[MS2] 3C-SiC (F-43m): volume = 10.4 Å³/atom; vs experimental value: volume = 10.35 Å³/atom (diffraction)
[r2SCAN] tetragonal TaW₂ (I4/mmm, no. 139): elastic Debye temperature = 340.0 K
[PBEsol on HSE06 bands + SOC] CuAu-ordered GaAlN₂: electron mobility at 300 K (mean over directions) = 948.7 cm²/(V s), electron mobility at 300 K (in the basal plane) = 1013 cm²/(V s), electron mobility at 300 K (along c) = 821.0 cm²/(V s), hole mobility at 300 K (mean over directions) = 63.13 cm²/(V s), hole mobility at 300 K (in the basal plane) = 67.22 cm²/(V s), hole mobility at 300 K (along c) = 54.95 cm²/(V s); vs experimental value: Al0.5Ga0.5N (alloy, P63mc): electron mobility = 74 cm²/(V s) (film, 4.4e+18 carriers per cm³, n-type, Si-In co-doped), electron mobility = 33.6 cm²/(V s) (film, doped, 1.4e+18 carriers per cm³, 295 K, Hall mobility, van der Pauw Hall effect); Al0.5Ga0.5N (alloy, wurtzite, P63mc): hole mobility = 2.7 cm²/(V s) (film, 2.2e+17 carriers per cm³, p-type, Mg-doped, on AlN/sapphire template)
[SCAN] clausthalite (lead monoselenide): computed band gap = 0.57 eV; vs experimental value: band gap = 0.27 eV (cubic, 300 K)
[PET-OMat-S (machine-learned potential)] tetragonal RuCuAl₂ (P4/mmm, no. 123): shear modulus (Hill average) = 86.48 GPa, Young's modulus (Hill average) = 218.5 GPa, elastic constant C11 = 244.8 GPa, elastic constant C12 = 115.1 GPa, elastic constant C13 = 103.6 GPa, elastic constant C33 = 250.2 GPa
[PBE+D3(BJ)] B2 LiMg: density of states within about 0.2 eV of the Fermi level = 0.402 states/eV per atom, Drude plasma energy (mean over directions) = 7.176 eV, resistivity times mean free path, ρλ (mean over directions) = 9.417 10⁻¹⁶ Ω m²
[PBEsol] C54-titanium disilicide, (001) in-plane biaxial strain of +2%, no out-of-plane cell relaxation: density of states within about 0.2 eV of the Fermi level = 0.366 states/eV per atom, Drude plasma energy (mean over directions) = 4.992 eV, resistivity times mean free path, ρλ (mean over directions) = 12.83 10⁻¹⁶ Ω m², energy relative to the unstrained cell = 11.93 meV/atom, mean in-plane stress, positive in tension = 6.608 GPa; vs experimental value: unstrained TiSi2 (Fddd): plasma energy = 4.2 eV (Drude fit to optical constants)
[HSE06@PBE] fluorite-type strontium dichloride, pressure: 3 GPa: computed band gap = 6.79 eV; vs experimental value: SrCl2 (Fm-3m) at ambient pressure: band gap = 7.5 eV
[GLLB-SC] wurtzite SiGe (P63mc), -2.4% biaxial strain in the (0001) plane: computed band gap = 0.63 eV; vs experimental value: Si0.5Ge0.5 (alloy, amorphous): optical gap = 1.45 eV (film, hydrogenated a-Si,Ge:H, about 50 at.% Ge, glow discharge, Tauc plot)
[PBEsol] cubic strontium monosulfide (Fm3̄m, no. 225), constrained to the CaS lattice: hole mass (harmonic mean over directions) = 0.447 m_e
[PBEsol] tetragonal Cu₂RhPt (I4/mmm, no. 139), constrained to the Ru₂RhPt lattice: density of states within about 0.2 eV of the Fermi level = 1.494 states/eV per atom, mean Fermi velocity = 2.652 10⁵ m/s, Drude plasma energy (mean over directions) = 5.169 eV, Drude plasma energy (in the basal plane) = 5.483 eV, Drude plasma energy (along c) = 4.475 eV, resistivity times mean free path, ρλ (mean over directions) = 6.546 10⁻¹⁶ Ω m²
[r2SCAN] fluorite-type vanadium dihydride: volume = 6.1 Å³/atom; vs experimental value: volume = 6.49 Å³/atom (diffraction)
[PET-OMAD-S (machine-learned potential)] InBP2 (R3m): volume = 17.8 Å³/atom
[PBE] zinc-blende ZnSe (F-43m), +0.8% biaxial strain in the (001) plane: energy relative to the unstrained cell = 0.546 meV/atom
[PBEsol+D3] gahnite (zinc aluminate), +2.4% strain along the [001] axis, no transverse cell relaxation: energy relative to the unstrained cell = 4.856 meV/atom, uniaxial stress, positive in tension = 6.850 GPa
[PET-OMat-S (machine-learned potential)] B2 HfRu (Pm3̄m, no. 221): energy of formation = -0.79 eV/atom; vs experimental value: formation enthalpy = -183.6 kJ/mol (calorimetry)
[r2SCAN] AlB2-type magnesium diboride (P6/mmm, no. 191), -1% strain applied along the [112̄0] axis: density of states within about 0.2 eV of the Fermi level = 0.215 states/eV per atom, mean Fermi velocity = 8.823 10⁵ m/s, Drude plasma energy (mean over directions) = 7.126 eV, resistivity times mean free path, ρλ (mean over directions) = 9.214 10⁻¹⁶ Ω m², energy relative to the unstrained cell = 1.247 meV/atom, uniaxial stress, positive in tension = -4.386 GPa; vs experimental value: MgB2 (P6/mmm): plasma energy = 6.3 eV (roughly, along c, from the spectral weight below 1.7 eV, at room temperature, by ellipsometry and reflectivity, on a single crystal)
[TASK] cubic TiNiSi (F4̄3m, no. 216): mean electron mass = 0.90 m_e
[PBEsol] NaTl-type LiCd (remark: without LO-TO splitting): top optical phonon = 335 cm-1
[HSE06] HfOS (P213): computed band gap = 3.96 eV
[PBEsol] Ba3MgS4 (Pm-3m): energy of formation = -1.77 eV/atom
[LDA] tetragonal CdZnO₂ (I4₁/amd, no. 141) (remark: doubtful: it includes the strain energy of another functional's geometry): energy of formation = -1.28 eV/atom
[PBEsol] tetragonal TaNbP₂ (P4/mmm, no. 123): energy of formation = -0.60 eV/atom
[r2SCAN] elemental gallium-I (remark: without LO-TO splitting): top optical phonon = 240 cm-1; vs experimental value: highest zone-centre phonon = 246 cm⁻¹ (Raman scattering)